optB88-vdW run on PbHgS2 in P3m1 finished: volume = 31.5 Å³ per atom
PBE run on 4H-ZnS in P6_3mc, (0001)-plane biaxial strain: -1.5% finished: static permittivity = 9.0 [measured: unstrained ZnS (phase not stated): static permittivity = 8.3 (300 K)]
SevenNet-l3i5+D3(BJ) (machine-learned potential) run on ordered AlP0.5Sb0.5 in R3m, [1-100], [11-20] shear strain component = +1.2% (remark: without LO-TO splitting) finished: top optical phonon = 395 cm⁻¹
PBE run on GaAs in P63/mmc (remark: doubtful: it includes the strain energy of another functional's geometry) finished: energy relative to the zinc blende structure = 357.0 meV/atom
PET-MAD-S 1.6 (machine-learned potential) run on Na2CdGe in F-43m finished: energy of formation = -0.15 eV per atom
CHGNet 0.3.0 (machine-learned potential) run on Bi2Se3, 2D slab (remark: without LO-TO splitting) finished: top optical phonon = 115 cm⁻¹
PBEsol run on ScInN2 in P4/nmm finished: hole mass (harmonic mean over directions) = 0.500 m_e
PBE run on normal spinel Mg2SnO4 (remark: doubtful) finished: hole mass (harmonic mean over directions) = 0.747 m_e
r2SCAN+rVV10 run on MnNiAl in P6_3/mmc, +2% uniaxial strain parallel to [1-100] finished: density of states within about 0.2 eV of the Fermi level = 0.438 states/eV per atom, spin polarisation near the Fermi level = -7.80 %, largest spin moment on one atom = 3.662 μB
PBE run on wurtzite CuI in P6_3mc, ε = +3% along [0001], all other strain components zero (remark: without LO-TO splitting) finished: top optical phonon = 120 cm⁻¹ [measured: unstrained CuI (F-43m): highest zone-centre phonon = 126 cm⁻¹ (300 K, inelastic neutron scattering)]
PBE+D3(BJ) run on β-InSe in P6_3/mmc, (0001)-plane biaxial strain: +1.5% finished: lattice constant a = 4.088 Å, lattice constant c = 16.56 Å, density = 5.371 g/cm³, mean distance to the nearest neighbour = 2.672 Å, shortest distance from Se to its first shell of neighbours = 2.672 Å, longest distance from Se to its first shell of neighbours = 2.672 Å [measured: unstrained InSe (P63/mmc): a = 4, c = 16.62 Å (powder, X-ray diffraction); unstrained InSe (hexagonal, P63/mmc): density = 5.55 g/cm³]
PBE run on Pt2CoNiSi4 in Pm, using the Pt2PdNiSi4 cell parameters finished: density of states within about 0.2 eV of the Fermi level = 0.309 states/eV per atom